Crystal  Space group  Case  experiment  Theory  Remark  Result
CCr$_{2}$Mo$_{2}$N$_{3}$  P3m1, No. 156  -  -  GGA-PBEsol  doubtful  N(E) within ~0.2 eV of E$_{F}$ 0.479 states/eV per atom
Cd$_{2}$SeSnTe$_{2}$  Cm, No. 8  in the SnGe$_{2}$SeTe$_{2}$ lattice  -  GGA-PBE  -  N(E) within ~0.2 eV of E$_{F}$ 0.244 states/eV per atom
NaGa3Al  P6/mmm  -  -  GGA-PBE  doubtful  N(E) within ~0.2 eV of E$_{F}$ 0.381 states/eV per atom
Li$_{2}$NbS$_{6}$Ta  R-3, No. 148  -1.5% axial strain in the [0001] direction  -  SCAN  -  N(E) within ~0.2 eV of E$_{F}$ 0.026 states/eV per atom
Ga$_{2}$PSb  R3m, No. 160  under 8 GPa pressure  -  DFT-LDA  -  N(E) within ~0.2 eV of E$_{F}$ 0.032 states/eV per atom
L10 FePd  -  -  ordered moment = 3.01 μB (for Fe, extrapolated from room temperature to 0 K, by neutron diffraction)  GGA-PBE  -  N(E) within ~0.2 eV of E$_{F}$ 0.690 states/eV per atom; Fermi-surface average of v$_{F}$ 4.634 10⁵ m/s; spin polarisation of the electronic states near the Fermi level -61.87 %; highest spin magnetic moment among all atomic sites 2.963 Bohr magnetons
Ag$_{2}$Na  Fd-3m, No. 227  under 2.5 GPa pressure  -  WC  -  N(E) within ~0.2 eV of E$_{F}$ 0.267 states/eV per atom
bct In  -  -  -  GGA-PBE  -  N(E) within ~0.2 eV of E$_{F}$ 0.459 states/eV per atom; Fermi-surface average of v$_{F}$ 14.38 10⁵ m/s
C$_{2}$N$_{3}$Nb$_{5}$  R-3m, No. 166  -  -  GGA-PBEsol  -  N(E) within ~0.2 eV of E$_{F}$ 0.433 states/eV per atom
Br$_{2}$MnN$_{2}$V  P-6m2, No. 187  -  -  DFT-LDA  -  N(E) within ~0.2 eV of E$_{F}$ 0.569 states/eV per atom; spin polarisation of the electronic states near the Fermi level 26.87 %; highest spin magnetic moment among all atomic sites 4.096 Bohr magnetons
NiCo3GeSi3  R3  at 7.5 GPa  -  GGA-PBEsol  -  N(E) within ~0.2 eV of E$_{F}$ 0.379 states/eV per atom
B$_{2}$GaN$_{2}$Sb  Cm, No. 8  in the AlB$_{2}$N$_{2}$Sb lattice  -  optB86b-vdW  doubtful  N(E) within ~0.2 eV of E$_{F}$ 0.164 states/eV per atom
Al$_{2}$CoCu$_{2}$  R3m, No. 160  +2% biaxial strain parallel to (0001)  -  MS2  -  N(E) within ~0.2 eV of E$_{F}$ 0.530 states/eV per atom; spin polarisation of the electronic states near the Fermi level -26.88 %; highest spin magnetic moment among all atomic sites 1.596 Bohr magnetons
HfN$_{2}$W  P-3m1, No. 164  -  -  SCAN  -  N(E) within ~0.2 eV of E$_{F}$ 0.201 states/eV per atom
ClLiNNb  P-6m2, No. 187  under 12 GPa pressure  -  GGA-PBE  -  N(E) within ~0.2 eV of E$_{F}$ 0.479 states/eV per atom
BN$_{2}$Sc  P-6m2, No. 187  -  -  rev-vdW-DF2  -  N(E) within ~0.2 eV of E$_{F}$ 0.454 states/eV per atom; Fermi-surface average of v$_{F}$ 1.790 10⁵ m/s
BiTaTe4  P-6m2  -  -  PBE+D3(BJ)  -  N(E) within ~0.2 eV of E$_{F}$ 0.856 states/eV per atom
MnSe  P6$_{3}$/mmc, No. 194  under 8 GPa pressure  -  GGA-PBEsol  not the ground state  N(E) within ~0.2 eV of E$_{F}$ 0.842 states/eV per atom; Fermi-surface average of v$_{F}$ 2.950 10⁵ m/s; spin polarisation of the electronic states near the Fermi level -37.88 %; highest spin magnetic moment among all atomic sites 2.858 Bohr magnetons
ZrTiN2  P-6m2  -  -  GGA-PBE  -  N(E) within ~0.2 eV of E$_{F}$ 0.289 states/eV per atom; Fermi-surface average of v$_{F}$ 4.053 10⁵ m/s
LaMnRuSi$_{2}$  I-4m2, No. 119  -  -  DFT-LDA  -  N(E) within ~0.2 eV of E$_{F}$ 0.718 states/eV per atom; spin polarisation of the electronic states near the Fermi level -27.48 %; highest spin magnetic moment among all atomic sites 2.271 Bohr magnetons
FeHS$_{2}$  Cmcm, No. 63  under 12 GPa pressure  -  GGA-PBEsol  doubtful  N(E) within ~0.2 eV of E$_{F}$ 0.668 states/eV per atom
C$_{2}$MoSi  P6$_{3}$mc, No. 186  -  -  revTPSS  -  N(E) within ~0.2 eV of E$_{F}$ 0.444 states/eV per atom
simple cubic Sn  -  under 2 GPa pressure  -  WC  -  N(E) within ~0.2 eV of E$_{F}$ 0.535 states/eV per atom; Fermi-surface average of v$_{F}$ 13.56 10⁵ m/s
AuCu$_{4}$In$_{3}$  P-6m2, No. 187  -  -  GGA-PBEsol  -  N(E) within ~0.2 eV of E$_{F}$ 0.324 states/eV per atom